1. orthorhombic PbLu2O4 (space group Cmcm, #63): DFT-r2SCAN mean atomic volume 14 Å³ per atom
2. VMnFeSn (space group F-43m), on the lattice of TaMnFeSn: DFT-r2SCAN (remark: doubtful) net spin moment 1.0 μB/atom
3. RuPt (space group P4/mmm), +6.75% shear strain between [100] and [001]: DFT-PBEsol (remark: without LO-TO splitting) ω_max(Γ) 235 cm-1
4. tetragonal Hf3FeAl4 (space group P4/mmm, #123): MS-B86bl electronic density of states near the Fermi level (within about 0.2 eV) 0.561 states/eV per atom
5. H2InI5 (space group P1): GW (G0W0@r2SCAN) computed energy gap 4.3 eV
6. orthorhombic TiTeS2 (space group Pmn21, #31): r2SCAN+D3(BJ) average distance between each Te atom and its closest neighbour 2.421 Å
7. trigonal MgCd3Hg2Te6 (space group P3m1, #156): r2SCAN+D4 (remark: doubtful: it includes the strain energy of another functional's geometry) formation energy from the elements -0.5 eV atom⁻¹
8. tetragonal BeZn2CdTe4 (space group P-42m, #111): MGGAC CBM effective mass 0.29 m_0
9. tetragonal V4PdZn (space group P4/mmm, #123): PET-OMat-S (machine-learned potential) formation energy from the elements -0.1 eV atom⁻¹
10. tetragonal ZrNbMn2 (space group P4/mmm, #123): PET-OMat-S (machine-learned potential) minimum optical phonon frequency ω_min at the Γ point (imaginary modes negative) 105.0 cm-1
11. trigonal AlSiCN (space group P3m1, #156), at 8 GPa: LAK mean atomic volume 10 Å³ per atom
12. MgHgZn2Se4 (space group P-4m2): PET-OMAD-S+D3(BJ) (machine-learned potential) minimum optical phonon frequency ω_min at the Γ point (imaginary modes negative) 27.56 cm-1
13. elpasolite-type NaK2GaF6 (space group Fm-3m, #225): DFT-r2SCAN density 3.413 g/cc, average nearest-neighbor distance 2.128 Å, lattice constant a 8.215 Å, avg. distance from K to its 12 NNs 2.909 Å [measured: a = 8.253 Å (295 K, powder XRD)]
14. tetragonal In2STe2 (space group I41md, #109): DFT-PBEsol formation energy from the elements -0.3 eV atom⁻¹
15. orthorhombic Hf2Nb2CN (space group Cmmm, #65): PET-OMAD-S (machine-learned potential) (remark: without LO-TO splitting) ω_max(Γ) 668 cm-1
16. Ti2CO (space group R3m): MACE-MPA-0 (machine-learned potential) incompressibility 186 GPa
17. rhombohedral Pb3SnS2Se2 (space group R-3m, #166): HISS+SOC computed minimum direct energy gap 0.196 eV
18. orthorhombic MnCo (space group Pmma, #51), +0.5% biaxial strain in the (001) plane: DFT-r2SCAN minimum optical phonon frequency ω_min at the Γ point (imaginary modes negative) 155.6 cm-1
19. rhombohedral Y6WO12 (space group R-3, #148): SG4 ⟨ε_∞⟩ 4.579, directionally averaged long-wavelength refractive index 2.140, extraordinary minus ordinary refractive index -0.057
20. tetragonal K2Ca2PAs (space group P4mm, #99): DFT-HSE06 lattice constant a 5.069 Å, lattice parameter c 7.600 Å, density 2.247 g/cc, average nearest-neighbor distance 3.029 Å
21. AuGaSSe (space group I212121): r2SCAN+SOC CBM effective mass 0.11 m_0
22. tetragonal Ti4Ni4In2BiSb (space group I-4, #82), -1% biaxial strain in the (001) plane: DFT-PBEsol mean atomic volume 17 Å³ per atom
23. tetragonal BaCa2PSb (space group P4mm, #99): vdW-DF3-opt2 computed energy gap 1.5 eV
24. ZnAl2O4 spinel, -1% biaxial strain in the (110) plane: MS-PBEl mean atomic volume 10 Å³ per atom [measured: unstrained ZnAl2O4 (Fd-3m): volume 9.44 Å³/atom (diffraction)]
25. InAl7N8 (space group P3m1): DFT (LDA) mean atomic volume 11 Å³ per atom
26. orthorhombic Nb6Mo2WPt3 (space group Immm, #71): PET-OMat-S (machine-learned potential) (remark: doubtful: the cells may differ in a second way, such as a distortion that only some of them made, so their differences needn't come from the stated change) maximum zone-centre vibrational frequency of the computational cell 207.8 cm-1
27. monoclinic Lu3AgO6 (space group P2/m, #10): DFT-HSE06 (remark: doubtful: it includes the strain energy of another functional's geometry) formation energy from the elements -2.7 eV atom⁻¹
28. rhombohedral CsLaTe2 (space group R3m, #160): DFT (LDA) computed energy gap 1.7 eV
29. tetragonal PbSe2 (space group I4/mcm, #140), +0.75% biaxial strain in the (001) plane: DFT-PBEsol (remark: without LO-TO splitting) ω_max(Γ) 258 cm-1
30. rhombohedral Pb6CdSTe6 (space group R3m, #160), -1.5% biaxial strain in the (0001) plane: MACE-MPA-0 (machine-learned potential) E(ε) − E(0) 2.800 meV/atom, average of the two in-plane principal stresses (tension taken as positive) -0.906 GPa
31. monoclinic Mg3ZnO4 (space group C2/m, #12), at 6 GPa: DFT-r2SCAN lattice constant a 9.778 Å, unit cell dimension b 2.952 Å, lattice parameter c 5.108 Å, density 4.628 g/cc, average nearest-neighbor distance 2.076 Å, shortest Mg nearest-neighbour distance 2.068 Å
32. rhombohedral LiH (space group R3m, #160), -3% biaxial strain in the (0001) plane: DFT-r2SCAN static dielectric constant ε_0 12 [measured: unstrained LiH (Fm-3m): static permittivity 12.9 (298 K, 7Li isotope)]